Computed values

1. Hf5Bi4 (I4/m): HSE06 hybrid DFT formation energy per atom -0.23 eV per atom
2. Ga2PdSc2 (P4/mbm): optB88-vdW (remark: doubtful: it includes the strain energy of another functional's geometry) formation energy per atom -0.75 eV per atom
3. NiRbCsC2 (P-6m2): HSE06 hybrid DFT formation energy per atom 0.12 eV per atom
4. In4N2PAs (P3m1): MACE-MPA-0 (machine-learned potential) formation energy per atom 0.06 eV per atom
5. CsCl-type yttrium antimonide: HSE06 hybrid DFT (remark: doubtful: it includes the strain energy of another functional's geometry) formation energy per atom -0.96 eV per atom; vs measured: YSb (Fm-3m): formation enthalpy = -249.3 kJ/mol (powder, high-temperature direct synthesis calorimetry)
6. GaAl2Sb2As (I4mm): rMS-RPBEl formation energy per atom 0.00 eV per atom
7. Sc4PSe3 (I4/mmm): BEEF-vdW formation energy per atom -1.58 eV per atom
8. Mn5Hg (Cmmm): DFT (PBEsol) formation energy per atom 0.24 eV per atom
9. Ti2Fe2Rh2GaAl (P-4m2): HSE06 hybrid DFT formation energy per atom -0.67 eV per atom
10. Zr3Sr2O8 (C2/m): r2SCAN+D3(BJ)-ATM formation energy per atom -3.60 eV per atom
11. Zn3Mg2SSe4 (R3m): HSE06 hybrid DFT formation energy per atom -1.10 eV per atom
12. NbZr5Si4 (P4/m): mBEEF (remark: doubtful: it includes the strain energy of another functional's geometry) formation energy per atom -0.85 eV per atom
13. Sn3Pb3Se5Te (C2/m): vdW-DF3-opt2 (remark: doubtful: it includes the strain energy of another functional's geometry) formation energy per atom -0.47 eV per atom
14. Hf2CrMoN2 (Amm2): HSE06 hybrid DFT formation energy per atom -0.77 eV per atom
15. Ga2Pb (I4/mmm): r2SCAN meta-GGA formation energy per atom 0.16 eV per atom
16. VHfSi (P-62m): PET-OMat-S (machine-learned potential) formation energy per atom -0.65 eV per atom
17. Ta3ZnN (Cmcm): MACE-MPA-0 (machine-learned potential) formation energy per atom -0.53 eV per atom
18. SnSe2 (Pa-3): r2SCAN+rVV10 (remark: doubtful: it includes the strain energy of another functional's geometry) formation energy per atom -0.21 eV per atom; vs measured: SnSe2 (P-3m1): formation enthalpy = -125 kJ/mol (298 K)
19. FeSnAl (I4mm): RPA@PBEsol (remark: doubtful: it includes the strain energy of another functional's geometry) formation energy per atom 0.02 eV per atom
20. TaHfSTe3 (P3m1): DFT-LDA (remark: doubtful: it includes the strain energy of another functional's geometry) formation energy per atom -0.71 eV per atom
21. SrHgS2O8 (R-3): r2SCAN meta-GGA formation energy per atom -1.79 eV per atom
22. Ti4Bi2NaKO12 (Amm2): LAK (remark: doubtful: it includes the strain energy of another functional's geometry) formation energy per atom -2.72 eV per atom
23. Sb4SeTe5 (Imm2): HSE06 hybrid DFT (remark: doubtful: it includes the strain energy of another functional's geometry) formation energy per atom 0.06 eV per atom
24. Rh10WV (Imm2): SevenNet-0 (machine-learned potential) formation energy per atom -0.22 eV per atom
25. MgTaO2 (C2/m): r2SCAN meta-GGA formation energy per atom -2.30 eV per atom
26. Ni7W (P-6m2): DFT (PBEsol) formation energy per atom -0.04 eV per atom
27. Co2RuW2Si4 (P3m1): r2SCAN meta-GGA formation energy per atom -0.21 eV per atom
28. Sb3Al2P4As (R3m): LAK (remark: doubtful: it includes the strain energy of another functional's geometry) formation energy per atom -0.09 eV per atom
29. Al4GaPAs4 (Imm2): r2SCAN meta-GGA formation energy per atom -0.61 eV per atom
30. AlB4N2P3 (R3m): MACE-MPA-0 (machine-learned potential) (remark: doubtful: it includes the strain energy of another functional's geometry) formation energy per atom -0.16 eV per atom
31. Ti3N2O (C2/m): DFT (PBEsol) formation energy per atom -2.18 eV per atom
32. Ga2AuNiZn4 (P4/mmm): r2SCAN meta-GGA formation energy per atom -0.03 eV per atom